First-principles data

When chalcopyrite CuGaS2 is calculated with PBE, the volumetric mass density is 4.27 g/cm3, the formation energy with respect to competing phases is -111 meV per atom and the cohesive energy of the solid is 3.65 eV/atom. Experimentally, CuGaS2 (I-42d) has a density of 4.37 g/cm³ (gallite, chalcopyrite type, from X-ray cell). When CrOCl [No. 87] is calculated with r2SCAN+rVV10, the E_f is -1.97 eV/atom. Experiment gives CrOCl (Pmmn) a formation enthalpy of -566.47 kJ/mol (298 K). We ran PBE on La2Cu2Pb [No. 127] and found that its V/N is 25.1 Å^3/atom. When Cu2HgHfTe4 [P31] is calculated with HSEsol, the magnetic moment per atom is 0.00 Bohr magnetons per atom. When NpPt2Si2 [No. 139] is calculated with r2SCAN, the maximum local magnetic moment is 3.74 Bohr magnetons, the μ0M is 0.00 T, the spin polarization ratio at the Fermi energy (absolute value) is 0.0 % and the ferromagnetic stabilization energy relative to the lowest competing magnetic order is -54 meV per magnetic atom. When HgSe [No. 87] is calculated with r2SCAN+rVV10, the calculated electronic band gap is 1.13 eV. When HgSe (F-43m) is measured, the band gap is 0.0 eV (zero-gap material). When HgCdBi2 [No. 19] is calculated with r2SCAN, the volumetric mass density is 9.34 g/cm3, the formation energy with respect to competing phases is 49 meV per atom, the cohesive energy of the solid is 1.48 eV/atom and the electronic DOS g(EF) is 0.042 per eV per atom. We ran r2SCAN on Ti5Be2B4 [No. 71] and found that its E_f is -0.66 eV/atom. We ran HSE06 on CsSnBi [No. 44] and found that its calculated direct band gap is 1.02 eV. When Ca2N [No. 166] is calculated with PBE, the V/N is 24.1 Å^3/atom. When Ca2N (R-3m) is measured, the volume is 24.02 Å³/atom (298 K, diffraction). When Mg2SiS4 [I-4] is calculated with HSE06, the calculated direct band gap is 4.28 eV. When KBaNbO4 [No. 12] is calculated with DD-RSH-CAM with spin-orbit coupling, the offset of the lowest direct gap above the band gap calculated with DD-RSH-CAM is 0.08 eV. When Sr7Ti2O11 [No. 12] is calculated with a learned potential, on a structure that the potential relaxed and DFT didn't, the volume after relaxation with a machine-learning interatomic potential instead of DFT is 14.68 Å^3/atom, the E_f (MLIP energy and geometry, not DFT-relaxed) is -3.258 eV/atom and the ΔE_MLIP vs. competing phases (MLIP-relaxed, not DFT-relaxed) is 37 meV per atom. We ran r2SCAN on Ca2Pt9B4 [No. 187] and found that its magnetic moment per atom is 0.00 Bohr magnetons per atom. When Ba3Tb2O5I2 [No. 136] is calculated with HSE06 (remark: 4f levels left out), the calculated electronic band gap is 4.97 eV. We ran r2SCAN+rVV10 on MnFeGe [No. 164] and found that its volumetric mass density is 7.88 g/cm3, its formation energy with respect to competing phases is 95 meV per atom, its cohesive energy of the solid is 4.23 eV/atom and its electronic DOS g(EF) is 0.60 per eV per atom.